| Formula | Space group | Case | Method | Remark | Result | measured |
|---|---|---|---|---|---|---|
| Sc3AlN4(010) | #12 | 7.7 Å thin film | PET-MAD-S 1.6 (machine-learned potential) | - | surface energy σ 3.01 J m-2 | - |
| Na2ZnSnO4(010) | #12 | 4.7 Å thin film | PBEsol+D3 | doubtful: it includes the strain energy of another functional's geometry | surface energy σ 1.82 J m-2 | - |
| cinnabar-type HgSe(10-10) | - | 9.8 Å thin film | r2SCAN | - | ionization potential 6.07 eV | HgSe (F-43m): ionisation energy = 5.8 eV (photoelectric threshold) |
| YSc4N5 | #166 | N-site C (site 2 of 3), 1 out of 15 | HSE06 | - | calculated largest spacing between adjacent energy levels near the Fermi level 0.349 eV; calculated energy gap between occupied and unoccupied states 0.000 eV | - |
| 1T-HfS2 | #164 | nanosheet, 1 monolayer | MS2 | - | EA 5.16 eV | - |
| CdSnS3 | #160 | nanosheet, 1 monolayer | MACE-MPA-0 (machine-learned potential) | doubtful: it includes the strain energy of another functional's geometry | formation enthalpy -0.26 eV/atom | - |
| Na2HgO2(110) | #139 | 4.9 Å thin film | PBE | - | calculated lowest direct band-gap energy E_dir 1.996 eV | - |
| InSbTe3 | #160 | nanosheet, 3L | PBE+D3(BJ) | doubtful | DOS within ~0.2 eV of E_F 0.150 states/eV per atom | - |
| Ga2SeS | - | neutral Se vacancy in a sheet, 36-atom cell, from the pure elements | PET-OMat-S+D3(BJ) (machine-learned potential) | - | formation enthalpy 2.30 eV | - |
| MgLa2TiO6 | P21/c | (010) surface, 8.5 Å film | PBE | - | EA 2.72 eV | - |
| fcc Co | - | - | WC | - | DOS within ~0.2 eV of E_F 1.192 states/eV per atom; average v_F 3.677 10⁵ m/s; electron spin polarization in an energy window around E_F -73.31 %; largest single-site spin moment (m_max) 1.681 μB | Co (cubic close-packed (fcc), nanocrystalline, Fm-3m): ordered moment = 1.8 μB (film, 21.6 nm, for Co, 300 K, SQUID magnetometry) |
| TaSSe | P63mc | - | optB86b-vdW | doubtful: it includes the strain energy of another functional's geometry | formation enthalpy -1.01 eV/atom | - |
| 2H-WSe2 | - | neutral W vacancy, supercell of 24 atoms | PBE | doubtful: the moment doesn't fit the electron count, so bands are partly filled on this k-mesh | total spin moment per cell 0.761 μB; largest single-site spin moment (m_max) 0.158 μB | - |
| layered LiCoO2 | - | - | HSE06 | - | calculated E_g 4.19 eV | - |
| zinc-blende AlAs(110) | #216 | 4.0 Å thin film | PBE | - | ionization potential 5.63 eV | AlAs (F-43m): ionisation energy = 6 eV |
| FePd | #194 | neutral Pd on the Fe site, Fe-rich case, periodic cell with 36 atoms | PBEsol | - | formation enthalpy -0.52 eV | - |
| MgGeO3 | #12 | - | MACE-MPA-0 (machine-learned potential) | - | formation enthalpy -2.30 eV/atom | MgGeO3 (phase not stated): formation enthalpy = -2.5046 eV/atom (298 K) |
| RuNiSi4 | #123 | - | PBE | - | average volume per atom 14.3 Å3/atom | - |
| Zn3CdCl8 | R-3m | sheet, 2 layers | LDA | - | ionization potential 7.92 eV | - |
| MgSiO3 | #155 | Si-site Al, 1 out of 8 | PET-OMat-S (machine-learned potential) | - | substitution energy 0.18 eV | - |
| SnSi2Ge3 | #156 | - | PBEsol | - | formation enthalpy 0.07 eV/atom | - |
| CrCo2 | I4/mmm | - | PBEsol | - | average volume per atom 10.3 Å3/atom | - |
| KMg2AsS | #119 | - | PET-MAD-S 1.6 (machine-learned potential) | - | average volume per atom 29.2 Å3/atom | - |
| SnAsSe3 | #148 | nanosheet, 1 monolayer | LDA | - | EA 4.71 eV | - |